compound & space group & method & r2SCAN Reuss-averaged bulk modulus at 300 K [GPa] & observed \\
\hline
MgZn3Se4 & I-42m & r2SCAN, Reuss's bound at 300 K & 59.0 & - \\
CoFeSi$_{2}$ & P2$_{1}$, #4 & r2SCAN, Reuss's bound at 300 K & 218.3 & - \\
ε-NiIn & P6/mmm & r2SCAN, Reuss's bound at 300 K & 111.0 & - \\
Cr$_{4}$SiSe$_{8}$ & F$\bar{4}$3m, #216 & r2SCAN, Reuss's bound at 300 K & 53.5 & - \\
NiSn & P63/mmc & r2SCAN, Reuss's bound at 300 K & 118.9 & - \\
Mn$_{3}$LaBa$_{2}$O$_{7}$ & Pmmm, #47 & r2SCAN, Reuss's bound at 300 K & 115.0 & - \\
FeCrSi$_{2}$ & P2$_{1}$, #4 & r2SCAN, Reuss's bound at 300 K & 162.8 & - \\
Bi$_{2}$Mg$_{2}$Ba & P$\bar{3}$m1, #164 & r2SCAN+rVV10, Reuss's bound at 300 K & 35.1 & - \\
CaRh5As2 & Immm & r2SCAN, Reuss's bound at 300 K & 152.7 & - \\
antiperovskite Ce3AlN & Pm-3m & r2SCAN, Reuss's bound at 300 K & 59.5 & - \\
Th2S3-type Ti$_{2}$O$_{3}$ & Pnma, #62 & r2SCAN, Reuss's bound at 300 K & 246.0 & bulk modulus = 296 GPa (powder, synchrotron X-ray diffraction in a diamond anvil cell) \\
In$_{7}$Te$_{10}$ & R32, #155 & r2SCAN+rVV10, Reuss's bound at 300 K & 18.7 & - \\
CrFe2As6 & P2/m & r2SCAN, Reuss's bound at 300 K & 97.7 & - \\
SrLaGa3O7 & Cmm2 & r2SCAN, Reuss's bound at 300 K & 102.9 & - \\
Zn$_{3}$Pt & I4/mmm, #139 & r2SCAN, Reuss's bound at 300 K & 141.0 & - \\
SnHf$_{3}$O$_{8}$ & P1, #1 & r2SCAN, Reuss's bound at 300 K & 204.5 & - \\
Sn$_{2}$GaFe$_{3}$ & P6/mmm, #191 & r2SCAN, Reuss's bound at 300 K & 100.0 & - \\
Al2GeTe & I-42d & r2SCAN, Reuss's bound at 300 K & 54.1 & - \\
SrTe$_{3}$O$_{8}$ & C2/c, #15 & r2SCAN, Reuss's bound at 300 K & 41.8 & - \\